Within DFT-PBEsol, barium copper oxide (BaCu$_{3}$O$_{4}$) (space group Cmmm, no. 65) (remark: doubtful) is found to have a volume per atom of 15 A^3/atom. In experiments on BaCu3O4 (Cmmm), the volume is 14.80 Å³/atom (diffraction).

Co substituting for Pt in Pt2Ni3 (space group R-3m) (1 in 14) was studied in DFT-PBEsol, where its DOS within ~0.4 eV of E$_{F}$ equals 1.421 states/eV per atom, its spin polarization ratio near the Fermi energy equals -57.29 %, its M$_{tot}$ per cell equals 20.09 μ_B and its largest atomic spin magnetic moment equals 1.821 μ_B.

The $\mathrm{Si_{C}}$ defect in 211 MAX phase Ta$_{2}$AlC (1 in every 8 substituted) was studied in r2SCAN+rVV10, where its DOS within ~0.4 eV of E$_{F}$ equals 0.317 states/eV per atom.

Within rev-vdW-DF2, the (100) facet of barium thioaluminate (space group P4/nbm, no. 125) (15.3 Å thick film) is found to have a CBM depth below vacuum of 3.1 eV.

Sn$_{2}$SiGeO$_{8}$ (space group I$\bar{4}$m2, no. 119) was studied in SevenNet-0 (machine-learned potential), where its Voigt–Reuss–Hill shear modulus equals 77.69 GPa, its E$_{Hill}$ equals 204.3 GPa, its C$_{11}$ equals 312.7 GPa, its C$_{12}$ equals 71.68 GPa, its C$_{13}$ equals 129.8 GPa and its C$_{33}$ equals 395.6 GPa.

Within DFT (r2SCAN), a neutral Ti-on-Nb antisite in TiNb4C4 (space group I4/m) (36-atom cell, from the pure elements) is found to have a formation energy E$_{f}$ of -0.7 eV.

Within MVS, Bi$_{4}$S$_{3}$O$_{3}$ (space group Cc, no. 9) is found to have a hole eff. mass (directional harmonic avg.) of 1.024 mₑ.

Within DFT (r2SCAN), SrMg$_{2}$Ir$_{2}$ intermetallic (space group I4/mmm, no. 139) is found to have a calculated energy gap of 0.0 eV.